Calculated properties

We ran HISS on strontium iron niobate (space group C2/m, No. 12) (ε_[010] = +2.4%, uniaxial) (remark: not the ground state) and found that its highest spin magnetic moment among all atomic sites is 4.242 μ_B, its energy difference ΔE with respect to the unstrained lattice is 5.696 meV/atom and its longitudinal stress in uniaxial tension (+) or compression (−) is 6.168 GPa.
We ran HSE06 on CsOsF6 (space group R-3m) and found that its highest spin magnetic moment among all atomic sites is 2.353 μ_B.
When Rb$_2$VBr$_5$ (space group I4mm, No. 107) (ε_[001] = -2.4%, uniaxial) is calculated with HSE06, the highest spin magnetic moment among all atomic sites is 1.997 μ_B.
Measurements on NiWO4 (P2/c) find an ordered moment of 2.25 μB (for Ni, by neutron diffraction, on a single crystal). We ran PBEsol on NiWO4 (space group P2/c) (-2% biaxial strain in the (010) plane) and found that its highest spin magnetic moment among all atomic sites is 1.496 μ_B, its median optical excitation energy is 3.670 eV, its energy difference ΔE with respect to the unstrained lattice is 8.097 meV/atom and its direction-averaged in-plane stress σ$_{ip}$ (positive for tension) is -6.031 GPa.
We ran r²SCAN on Mg$_2$MoInO$_6$ (space group R3, No. 146) ((0001)-plane biaxial strain: +2%) and found that its highest spin magnetic moment among all atomic sites is 0.857 μ_B, its energy difference ΔE with respect to the unstrained lattice is 8.429 meV/atom and its direction-averaged in-plane stress σ$_{ip}$ (positive for tension) is 6.224 GPa.
When C8H32B6CrO2 (space group P21/c) (at 1.5 GPa) is calculated with optB88-vdW (remark: not the ground state; doubtful: the cells may be in different spin or electronic states, so their differences needn't come from the stated change), the highest spin magnetic moment among all atomic sites is 3.353 μ_B.
When ReTe$_2$Cl$_{12}$ (space group P$\bar{1}$, No. 2) (ε_[001] = -1.2%, uniaxial) is calculated with HSE06, the highest spin magnetic moment among all atomic sites is 2.547 μ_B.
When RbCoO$_6$Br (space group P312, No. 149) is calculated with TM, the highest spin magnetic moment among all atomic sites is 0.606 μ_B.
When CuMnGaS$_3$ (space group P1, No. 1) (↑↑↓↓) is calculated with WC, the highest spin magnetic moment among all atomic sites is 4.273 μ_B and the ΔE vs. the calculation with initially parallel spins is -10.75 meV per Mn atom.
When vanadium oxydifluoride (space group Imm2, No. 44) (FM configuration) is calculated with MVS, the highest spin magnetic moment among all atomic sites is 1.062 μ_B.
When Cr$_2$Te$_2$BrI (space group Pmm2, No. 25) (ferromagnetic (110) planes stacked antiferromagnetically) is calculated with r2SCAN+rVV10, the highest spin magnetic moment among all atomic sites is 3.251 μ_B and the energy difference ΔE relative to the ferromagnetically initialised solution is 66.89 meV per Cr atom.
We ran BLYP on Ba$_2$CrNbO$_6$ (space group Fm$\bar{3}$m, No. 225) (remark: not the ground state) and found that its highest spin magnetic moment among all atomic sites is 2.596 μ_B.
We ran LDA on HgCoC4N4Se4 (space group I-4) and found that its highest spin magnetic moment among all atomic sites is 2.409 μ_B.
We ran N12-SX on W$_2$CrTe$_4$Se$_2$ (space group P3m1, No. 156) and found that its highest spin magnetic moment among all atomic sites is 2.612 μ_B.
When VS$_3$ (space group P$\bar{1}$, No. 2) is calculated with LDA, the highest spin magnetic moment among all atomic sites is 0.811 μ_B.
We ran PBEsol on UCu$_2$P$_2$O$_{10}$ (space group C2/m, No. 12) and found that its highest spin magnetic moment among all atomic sites is 0.611 μ_B.
We ran r²SCAN on ScCr$_2$AlO$_6$ (space group R3, No. 146) (ε_[0001] = -0.8%, uniaxial) and found that its highest spin magnetic moment among all atomic sites is 2.589 μ_B, its m$_L$ (most magnetic element) is -0.022 μ_B, its energy difference ΔE with respect to the unstrained lattice is 0.518 meV/atom and its longitudinal stress in uniaxial tension (+) or compression (−) is -2.098 GPa.
We ran HSE06 on Ca$_2$NiN$_2$ (space group I4/mmm, No. 139) (shear strain of +1.2% between the [001] and [110] directions) and found that its highest spin magnetic moment among all atomic sites is 1.248 μ_B, its energy difference ΔE with respect to the unstrained lattice is 0.250 meV/atom and its σ$_{shear}$ is 0.435 GPa.
We ran PBEsol on vanadium monoselenide (space group Cmcm, No. 63) and found that its highest spin magnetic moment among all atomic sites is 2.079 μ_B.
When CoTiCl$_6$ (space group R$\bar{3}$, No. 148) is calculated with optB86b-vdW+SOC, the highest spin magnetic moment among all atomic sites is 2.454 μ_B and the maximum magnitude of the site-projected orbital moment is 0.165 μ_B.
When NiTaF$_6$ (space group I4/mmm, No. 139) is calculated with HSE06, the highest spin magnetic moment among all atomic sites is 1.011 μ_B.
We ran BEEF-vdW on neptunyl fluoride (space group R$\bar{3}$m, No. 166) and found that its highest spin magnetic moment among all atomic sites is 1.107 μ_B.
We ran HISS on SrV$_2$O$_5$ (space group Pmmn, No. 59) and found that its highest spin magnetic moment among all atomic sites is 0.776 μ_B.
When Cs$_2$MnF$_5$ (space group P4/mmm, No. 123) (+1.5% biaxial strain in (001), no Poisson relaxation) is calculated with HSE06 (remark: not the ground state), the highest spin magnetic moment among all atomic sites is 3.771 μ_B.
Experiment gives unstrained NiMoO4 (C2/m) an ordered moment of 1.45 μB (for Ni, 1.5 K, neutron powder diffraction). We ran r²SCAN on alpha-NiMoO4 (space group C2/m) (+1.6% biaxial strain in the (001) plane) and found that its highest spin magnetic moment among all atomic sites is 1.669 μ_B, its energy difference ΔE with respect to the unstrained lattice is 3.859 meV/atom and its direction-averaged in-plane stress σ$_{ip}$ (positive for tension) is 3.106 GPa.
We ran HISS on CdFe$_3$O$_4$ (space group R$\bar{3}$m, No. 166) and found that its highest spin magnetic moment among all atomic sites is 3.519 μ_B.
When SrCoF$_6$ (space group R$\bar{3}$m, No. 166) is calculated with TASK, the highest spin magnetic moment among all atomic sites is 3.550 μ_B.
We ran HSE06 on Mn6FeInO2 (space group Fm-3m) (-3.6% biaxial strain in the (001) plane, other dimensions held) and found that its highest spin magnetic moment among all atomic sites is 3.989 μ_B.
We ran rMGGAC on La$_2$CrCu$_3$P$_4$ (space group P$\bar{4}$m2, No. 115) and found that its highest spin magnetic moment among all atomic sites is 0.193 μ_B.
Experimentally, Sr3Fe3Si2NbO14 (P321) has an ordered moment of 3.87 μB (for Fe, 1.8 K, neutron powder diffraction). When Sr$_3$Fe$_3$Si$_2$NbO$_{14}$ (space group P321, No. 150) (up-up-down magnetic order) is calculated with PBEsol+U (remark: doubtful: differences from other cells or methods may come from unequal k-meshes, smearings or other settings), the highest spin magnetic moment among all atomic sites is 3.727 μ_B.
When CsCrTe$_2$ (space group R3m, No. 160) is calculated with MN15, the highest spin magnetic moment among all atomic sites is 3.719 μ_B.
When RuCo3GeSi3 (space group R3) (-3% biaxial strain in the (0001) plane, other dimensions held) is calculated with AM05 (remark: doubtful: the smearing may have much effect on the result), the highest spin magnetic moment among all atomic sites is 0.000 μ_B.